Calculated properties

compound, symmetry, theory, volume [Å3/atom], measured
zinc-blende InP, "F-43m, #216", PBEsol, 25.4, volume = 25.03 Å³/atom (diffraction)
Ir2Sc12TeSe3, "P-6, #174", BEEF-vdW, 20.9, -
ordered Hg0.8Zn0.2S, "I-4m2, #119", PBEsol, 24.1, -
Zr2Ti3Si4, P21/c, r²SCAN, 16.2, -